DFT results

| Formula | Space group | expt. | Method | Average volume per atom [Å^3/atom] |
|---|---|---|---|---|
| magnesium ferrite | R3m, no. 160 | MgFe2O4 (P4122): volume 9.98 Å³/atom (diffraction) | DFT (PBE) | 10.8 |
| Rb2CuFeCl6 | P-3m1 | - | r²SCAN+rVV10 | 24.4 |